Simulation summary

DFT (PBEsol) predicts that Co2CrGa (Fm-3m) has an incompressibility of 229 GPa.
SCAN predicts that ordered MgSe0.5Te0.5 (R3m) has a ΔHf of -1.2 eV per atom.
HSE06@PBE gives ordered CdS0.75Se0.25 (Cm) a computed min. direct gap of 1.718 eV.
MACE-MPA-0 (machine-learned potential) gives Ge4S2SeTe (I-4m2) (8 GPa) an average volume per atom of 20 Å^3/atom.
DFT (PBE) predicts that InTe (Fm-3m) (at 4.5 GPa) has a DOS within ~0.2 eV of EF of 0.444 states/eV per atom.
DFT (PBEsol) gives hcp Co (remark: without LO-TO splitting) a maximum zone-center phonon frequency (no LO-TO splitting) of 270 cm-1.
PET-OMat-S (machine-learned potential) predicts that ZrMoMn2Ru4 (R-3m) has an average volume per atom of 15 Å^3/atom.
DFT (PBEsol) predicts that Ca2ZrSnO6 (R3m) (on the lattice of Pb2ZrSnO6) has an average nearest-neighbour interatomic distance of 2.107 Å and an average of the 3 shortest interatomic distances from the Ca site of 2.395 Å.
DFT (PBEsol) gives GeN8Si3Sn2 (Pm) (-1% biaxial strain parallel to (001)) an average volume per atom of 12 Å^3/atom.
HSE06@PBE gives F8GeSnSr2 (P4mm) (with the lattice vectors of Ba2SnGeF8) a computed VBM–CBM gap of 4.9 eV.
rigid-ion Morse (force field) gives theta-Al2O3 (remark: without LO-TO splitting) a maximum zone-center phonon frequency (no LO-TO splitting) of 933 cm-1. Experiment gives Al2O3 (corundum, R-3c) a highest zone-centre phonon of 751 cm⁻¹ (ceramic, Raman backscattering).
bond-order (force field) predicts that ordered Cd0.5Zn0.5Te (P3m1) has an average volume per atom of 31 Å^3/atom.
DFT (PBEsol) gives InGa3Al2P6 (R3) (+1% uniaxial strain along [1-100], other dimensions held) a directionally averaged hole effective mass (harmonic mean) of 0.292 m_e, a ΔE vs. the undeformed cell of 0.868 meV/atom and a uniaxial stress (tension positive) of 1.429 GPa.
PBE+D3(BJ) predicts that 2H-InSe (P63/mmc) (2 GPa) has a computed VBM–CBM gap of 0.5 eV. Experiment gives InSe (P63/mmc) at ambient pressure a band gap of 1.34 eV (12 K, photoluminescence).
mBJ gives BC2N (P2221) (-1% [001] uniaxial strain) a computed min. direct gap of 3.170 eV.
DFT-LDA predicts that ordered Ge0.25Si0.75O2 (C2) (+2% biaxial strain parallel to (100)) has a maximum first-shell bond length around silicon of 1.619 Å and a lattice strain Δd/d0 of the (100) planes of -0.014 %.
PET-OMat-S (machine-learned potential) gives GeN4Sn2 (I-42d) (8 GPa) (remark: without LO-TO splitting) a maximum zone-center phonon frequency (no LO-TO splitting) of 749 cm-1.
DFT (PBE) gives MgPb2S2Se (P-3m1) a computed VBM–CBM gap of 0.4 eV.
HSEsol gives Ba2HfO6Zr (Fm-3m) a computed VBM–CBM gap of 4.9 eV.
MACE-MPA-0 (machine-learned potential) gives HoOs2Sn2 (I4/mmm) an incompressibility of 139 GPa.
r2SCAN meta-GGA gives cubic BaFeO3 (ferromagnetically ordered) a ΔHf of -2.2 eV per atom.
MACE-MPA-0 (machine-learned potential) predicts that CaO6PbSn2 (P4/mmm) has an incompressibility of 149 GPa.
DFT (PBE) gives CdCo5O6 (P3m1) (8 GPa) an average volume per atom of 12 Å^3/atom.
PBEsol+U gives a two-dimensional crystal of Cl2CrGaS2 (with the lattice vectors of CrGaS2Br2) (remark: doubtful) an electron affinity of 6.1 eV.
DFT-LDA gives CCu3Te (Pmmm) (with the lattice vectors of Cu3CSe) a DOS within ~0.2 eV of EF of 0.516 states/eV per atom.
DFT (PBE) gives B2Co8NiSi4 (I-42m) a maximum local spin moment of 0.220 Bohr magnetons.
GFN1-xTB (tight binding) predicts that ordered Ga0.25In0.75N (Pm) (-1% biaxial strain parallel to (001)) has an average volume per atom of 16 Å^3/atom.
DFT-LDA gives InGaS2 (P-6m2) (on the lattice of InGaSe2) (remark: without LO-TO splitting) a maximum zone-center phonon frequency (no LO-TO splitting) of 308 cm-1.
DFT (PBE) predicts that Fe3Sn (Pm-3m) has a net magnetization of 1.7 μ_B/atom. Measurements on Fe3Sn (P63/mmc) find a saturation moment per atom of 1.7 μB (single crystal, 2 K, SQUID magnetometry).
AM05 gives Au2CaIn (Fm-3m) (remark: without LO-TO splitting) a maximum zone-center phonon frequency (no LO-TO splitting) of 203 cm-1.
PET-OMat-S (machine-learned potential) predicts that rock-salt HfC (Fm-3m) has an arithmetic mean of the Voigt and Reuss shear moduli of 168.4 GPa, a VRH Young's modulus of 407.0 GPa, an elastic stiffness constant C11 of 490.8 GPa, an elastic stiffness constant C12 of 103.6 GPa, an elastic stiffness constant C44 of 153.4 GPa and a Hill-averaged Poisson ratio of 0.208. In experiments on it, the shear modulus is 179 GPa (rock salt), the Young's modulus is 424.4 GPa (NaCl type, 298 K, sample density 11.94 g/cm3, not fully dense), the C11 is 500 GPa, the C12 is 114 GPa (B1 NaCl, 298 K), the C44 is 180 GPa and the Poisson's ratio is 0.17 (298 K).
DFT (PBEsol) gives ordered Ta0.5Nb0.5P (P4/mmm) a ΔHf of -0.6 eV per atom.